Simulation summary

Task: estimate the r2SCAN meta-GGA result for ScPd<sub>2</sub>In<sub>3</sub> [Pmc2<sub>1</sub>, orthorhombic].
Answer: calculated energy band gap 0.00 eV

Q: What does HSE06 hybrid DFT give for RbSrScCl6 [P-31c]?
A: The calculated energy band gap is 5.89 eV.

Task: estimate the HSE06 hybrid DFT result for CuGaBrCl<sub>3</sub> [P1, triclinic].
Answer: calculated energy band gap 3.73 eV

Q: What does r2SCAN meta-GGA give for Pd<sub>3</sub>AgSe [Pa-3, cubic]?
A: The calculated energy band gap is 0.00 eV.

Q: What does HSE06 hybrid DFT give for BaAg<sub>2</sub>F<sub>5</sub> [C2/m, monoclinic]?
A: The calculated energy band gap is 0.00 eV.

Task: estimate the HSE06 hybrid DFT result for GeSeCl<sub>2</sub> [Pnna, orthorhombic].
Answer: calculated energy band gap 3.47 eV

Q: What does HSE06 hybrid DFT give for C<sub>7</sub>H<sub>10</sub>S<sub>2</sub> [Fdd2, orthorhombic]?
A: The calculated energy band gap is 4.75 eV.

Q: What does r2SCAN meta-GGA give for LiSrGa [I4/mmm, tetragonal]?
A: The calculated energy band gap is 0.00 eV.

Q: What does r2SCAN meta-GGA give for BaSr<sub>2</sub>Mg<sub>2</sub> [Cmcm, orthorhombic]?
A: The calculated energy band gap is 0.00 eV.

Q: What does HSE06 hybrid DFT give for Tl2CdFeCl6 [P4mm]?
A: The calculated energy band gap is 3.00 eV.

Q: What does r²SCAN+U give for MnCr<sub>2</sub>F<sub>8</sub> [I-42m, tetragonal]?
A: The calculated energy band gap is 2.99 eV.

When HgIn2Se4 (I-4) is measured, the band gap is 1.58 eV (experimental column of Table 2).
Q: What does HSE06 hybrid DFT give for defect chalcopyrite mercury indium selenide?
A: The calculated energy band gap is 1.45 eV.

Q: What does HSE06 hybrid DFT give for LiAg5Cl8 [I-4]?
A: The calculated energy band gap is 0.00 eV.

Task: estimate the HSE06 hybrid DFT result for Tl<sub>2</sub>NpW<sub>3</sub>O<sub>12</sub> [R-3m, rhombohedral].
Answer: calculated energy band gap 2.25 eV

Q: What does HSE06 hybrid DFT give for Mn4FeCo10Si5 [R-3m]?
A: The calculated energy band gap is 0.00 eV.

Task: estimate the r2SCAN meta-GGA result for Y<sub>4</sub>Au<sub>2</sub>Zn [R-3m, rhombohedral].
Answer: calculated energy band gap 0.00 eV